1. ScGa₂AlO₆ in R3: SevenNet-0 (machine-learned potential) (remark: without LO-TO splitting) ω_max(Γ) 661 cm⁻¹
2. VNiZn in Imm2, same cell size and shape as VNiAg: DFT-PBEsol calculated bandgap 0.00 eV
3. Cs2LiLuCl6 in R-3m, -1.2% uniaxial strain along [11-20]: CHGNet 0.3.0+D3(BJ) (machine-learned potential) V/N 28.2 Å^3/atom
4. HgZn₂SeTe₂ in I4̄m2: PBEsol+D3(BJ) incompressibility 53 GPa
5. YSc₂N₃ in P3̄m1: WC calculated bandgap 0.00 eV
6. ordered Hf₀.₅Zr₀.₅S₂, 2D form, εyy = +3%, other strain components zero, y in-plane and ⊥ shortest lattice vector: PBE+SOC ionisation energy 6.43 eV
7. Hf₂MoCN₂ in P3m1, -1.5% biaxial strain in (0001), no Poisson relaxation: DFT-PBEsol mean nearest-neighbour distance 2.167 Å, minimum first-shell coordination distance d_min of N 2.143 Å, maximum first-shell bond length around nitrogen 2.272 Å
8. TiSnSSe3, sheet, +2% uniaxial strain along a shortest lattice vector, other dimensions held: DFT-PBE 2D uniaxial stress σ (positive in tension) 1.210 N/m
9. IrCu3 in Cmmm: PET-OMat-S (machine-learned potential) E_form 0.12 eV atom⁻¹
10. SnGe₆SeTe₆ in Cm: DFT-PBEsol (remark: doubtful: it includes the strain energy of another functional's geometry) E_form -0.12 eV atom⁻¹
11. Ba3HfTi2O9 in P4mm: MACE-MPA-0 (machine-learned potential) V/N 13.8 Å^3/atom
12. GeBi₂SeTe₃ in Imm2: DFT-PBEsol (remark: without LO-TO splitting) ω_max(Γ) 195 cm⁻¹
13. Ga2InC2 in I4/mmm: MACE-MPA-0 (machine-learned potential) V/N 13.7 Å^3/atom
14. W₂Nb₂Se₇Te in Pm: PBE+D3(BJ) V/N 20.9 Å^3/atom
15. BAl3N4 in P3m1: DFT-r2SCAN CBM effective mass 0.35 m_e
16. Pb₂Se₂VO₈Cl in P2₁: DFT-r2SCAN hole effective mass (harmonic mean over directions) 3.638 m_e
17. Sr₂TiNbO₆ in I4/m, -1.5% biaxial strain parallel to (001): MACE-MPA-0 (machine-learned potential) E_strain 5.354 meV atom⁻¹, mean in-plane stress (negative in compression) -4.503 GPa
18. rhombohedral KNbO3 in R3m, +2% uniaxial strain along [0001]: DFT-PBE E_strain 2.630 meV atom⁻¹, applied uniaxial stress (σ > 0 for tension) 3.342 GPa
19. BiAlPAs in Pmm2: revPBE (remark: doubtful) DOS near EF (about ±0.2 eV) 0.160 states/eV per atom
20. GaIn₂PAs₂ in P3m1: optB88-vdW V/N 26.5 Å^3/atom
21. Al4P3As in Amm2, +1.2% uniaxial strain along [010]: DFT-PBEsol (remark: without LO-TO splitting) ω_max(Γ) 423 cm⁻¹
22. orthorhombic GeS in Pnma: rev-vdW-DF2 V/N 20.9 Å^3/atom [experiment: volume = 20.48 Å³/atom (diffraction)]
23. K3Ta2NbO9 in P4/mmm: DFT-r2SCAN elastic tensor component C33 448.7 GPa, elastic tensor component C44 105.5 GPa
24. Ga₃As₂Sb in I4̄m2: PET-OMAD-S+D3(BJ) (machine-learned potential) G_VRH 34.47 GPa, VRH Young's modulus 87.65 GPa, elastic tensor component C11 115.2 GPa, elastic tensor component C12 25.66 GPa, elastic tensor component C13 49.67 GPa, elastic tensor component C33 94.61 GPa
25. Zn₇SeSTe₅ in Cm: WC CBM effective mass 0.10 m_e
26. Cs₂Ni₃PbF₁₂ in R3̄m: PBE+U maximum spin magnetic moment on a single atom 1.840 Bohr magnetons
27. ordered PbSe₀.₅Te₀.₅ in P4̄m2: HSEsol calculated bandgap 0.56 eV [experiment: PbSe0.5Te0.5 (alloy, Fm-3m): band gap = 0.3 eV (300 K, optical gap)]
28. RuRhCo in Imm2: PET-OMat-S (machine-learned potential) V/N 12.8 Å^3/atom
29. cubic Ca₃AsN: SevenNet-l3i5 (machine-learned potential) incompressibility 53 GPa
30. stannite Cu₂HgSnSe₄, uniaxial strain ε = +1.5% along [001]: DFT-PBEsol E_strain 0.518 meV atom⁻¹
31. CSi₃ in Cm: DFT (LDA) (remark: doubtful: it includes the strain energy of another functional's geometry) E_form 0.40 eV atom⁻¹
32. AlB2-type LuB₂: PBE+rVV10L V/N 11.1 Å^3/atom [experiment: volume = 11.26 Å³/atom (diffraction)]